DFT results

According to PBE0, MgTiO3 (P4mm) has a calculated smallest direct gap of 5.679 eV. When MgTiO3 (R-3) is measured, the band gap is 3.7 eV (298 K).
At the WC level, HfSSi (P4/nmm, tetragonal) (at 6 GPa) shows a calculated band gap of 0.00 eV. Experimentally, HfSSi (PbFCl-type tetragonal, P4/nmm) at ambient pressure has a band gap of 0 eV (metallic, no gap).
At the GGA-PBE level, CuAu-ordered InGaP2 (P-4m2) (-2% biaxial strain in the (001) plane) (remark: doubtful) shows a static permittivity of 14.1.
At the GGA-PBE level, GaAl2N3 (Cm) (-1% biaxial strain in the (001) plane) shows a lattice constant a of 11.46 Å, a lattice constant b of 3.126 Å, a lattice constant c of 7.522 Å, a density of 4.222 g/cm³, a mean distance to the nearest neighbour of 1.904 Å and a shortest distance from Al to its first shell of neighbours of 1.885 Å.
At the GGA-PBE level, Zr3TiS8 (Amm2) (at 4.5 GPa) shows a volume of 19.2 Å³ per atom.
According to GGA-PBE, ZrFeAs (Pnma) has an energy of formation of -0.78 eV per atom.
According to GGA-PBE, ordered Hf0.5Zr0.5O2 (P21212, orthorhombic) has an energy of formation of -3.49 eV per atom.
According to PET-OMAD-S+D3(BJ) (machine-learned potential), SnSSe (Cm) (-1.2% biaxial strain in the (100) plane) has a volume of 22.1 Å³ per atom.
According to MACE-MPA-0 (machine-learned potential), Fe3Mn (Pm-3m, cubic) (+1% biaxial strain in the (001) plane) has a lowest optical phonon at the zone centre (negative if imaginary) of 131.0 cm⁻¹.
At the HSE level, α-CsSnI3 (Pm-3m) shows a calculated band gap of 0.80 eV.
According to r²SCAN, InGaO3 (C2/m) (at 4 GPa) has a lattice constant a of 11.13 Å, a lattice constant b of 3.113 Å, a lattice constant c of 6.684 Å, a density of 6.867 g/cm³, a mean distance to the nearest neighbour of 1.957 Å and a shortest distance from O to its first shell of neighbours of 1.825 Å.
According to GGA-PBEsol, CdMnSeTe (Cm, monoclinic) has a volume of 28.6 Å³ per atom.
At the SevenNet-0 (machine-learned potential) level, Al3La2O9Y (Cmmm, orthorhombic) (+1.2% biaxial strain in the (001) plane) shows a volume of 11.0 Å³ per atom.
At the vdW-DF-cx level, a sheet of TiSe2 (+3% biaxial strain in its plane) shows a work function of 5.51 eV.
At the MACE-MPA-0 (machine-learned potential) level, ordered Sn0.0625Ge0.0625Si0.875 (P-42m, tetragonal) shows a lowest optical phonon at the zone centre (negative if imaginary) of 86.94 cm⁻¹.
According to r²SCAN, InGaTe3 (R32) has an elastic constant C33 of 78.49 GPa, an elastic constant C44 of 4.08 GPa, a Poisson's ratio (Hill average) of 0.420, a longitudinal speed of sound in a polycrystal of 3.143 km/s, a transverse speed of sound in a polycrystal of 1.170 km/s and an elastic Debye temperature of 126.8 K.